Calculated properties

* NbTiN2 (space group P4/mmm): GGA-PBEsol lattice constant a 3.045 Å, lattice constant c 4.293 Å, density 7.042 g/cm³, mean distance to the nearest neighbour 2.146 Å, mean distance from N to its 6 nearest neighbours 2.151 Å
* rhombohedral graphite (C) (space group R-3m), sheet, 2 ML: HSE06 (remark: doubtful) work function 4.33 eV [experiment: C (graphene monolayer, P63/mmc): work function 4.65 eV (monolayer, ultraviolet photoemission spectroscopy)]